Calculated properties

r2SCAN+rVV10 run on LiCl2F8 in No. 15 finished: formation energy = -1.09 eV per atom
DFT (r2SCAN) run on FeIr2 in Cm finished: nearest neighbours (Fe–Ir) = 2.59 Å, nearest neighbours (Ir–Ir) = 2.65 Å
DFT (r2SCAN) run on Ba3CeSn2O9 in P-3m1 finished: mean Bader charge (Ba) = 1.59 e, mean Bader charge (Ce) = 2.32 e, mean Bader charge (Sn) = 2.55 e, mean Bader charge (O) = -1.35 e
r2SCAN+rVV10 shifted to the HSE06 gap run on K2Na2ZnAs2 in No. 166 finished: refractive index at 589 nm (across c) = 2.55, refractive index at 589 nm (along c) = 3.22
hybrid DFT (HSE06) run on molybdenum(IV) oxide (MoO2) in No. 225 finished: calculated least direct gap = 3.59 eV
DFT (r2SCAN) run on LaPd3Ge in Cmcm finished: interband ε2 (0.5 eV) = 46, interband ε2 (0.75 eV) = 34, interband ε2 (1 eV) = 24, interband ε2 (1.25 eV) = 27, interband ε2 (1.5 eV) = 27, interband ε2 (2 eV) = 16
hybrid DFT (HSE06) run on Sn4(PO4)3 in R3c finished: calculated gap of one spin = 5.05 eV
r2SCAN+rVV10 run on TaNbSe4 in No. 187 finished: gap slope with pressure = -27.2 meV/GPa, calculated gap slope with log volume = 0.91 eV, calculated least direct gap slope with log volume = 1.19 eV, log moment slope with log volume = 0.95, hydrostatic bulk modulus = 33.4 GPa
DFT (r2SCAN) run on CaMn6As4 in No. 187 finished: shear modulus = 46.8 GPa, Young's modulus = 113 GPa, Poisson ratio = 0.21, density = 5.85 g/cm³, hydrostatic bulk modulus = 65.2 GPa, universal anisotropy index = 0.03
r2SCAN+rVV10 run on SrCoB in No. 129 finished: absorption of a small sphere in water (400 to 700 nm) = 26 μm²/μm³, absorption of a small sphere in water (700 to 1350 nm) = 12 μm²/μm³
DFT (r2SCAN) run on TiZn2Ga in No. 123 finished: interband ε2 (0.5 eV) = 21, interband ε2 (0.75 eV) = 21, interband ε2 (1 eV) = 21, interband ε2 (1.25 eV) = 17, interband ε2 (1.5 eV) = 16, interband ε2 (2 eV) = 18
r2SCAN shifted to the HSE06 gap run on monoclinic wolframite-type cupric tungstate finished: refractive index at long wavelengths = 2.29, electronic permittivity = 5.27, refractive index at 589 nm = 2.39, birefringence at long wavelengths = 0.208, birefringence at 589 nm = 0.255, Abbe number = 18; vs experiment: CuWO4 (P-1): electronic permittivity = 4.5 (along c, fit to index dispersion from interference fringes)
DFT (r2SCAN) run on GdVB4 in Pbam finished: shear modulus = 197 GPa, Young's modulus = 450 GPa, Poisson ratio = 0.14, density = 6.85 g/cm³, hydrostatic bulk modulus = 207 GPa, universal anisotropy index = 0.21
DFT (r2SCAN) run on Ag2Cr3TaS8 in No. 1 finished: distance to the next valence band of its spin = 0.03 eV
DFT (r2SCAN) run on ZrNiPd2 in No. 123 finished: resistivity times mean free path along worst axis = 44.8 ×10⁻¹⁶ Ω m²
DFT (r2SCAN) run on Y3IrIn3Si2 in No. 189 finished: mean interband ε2 from 800 to 2500 nm = 11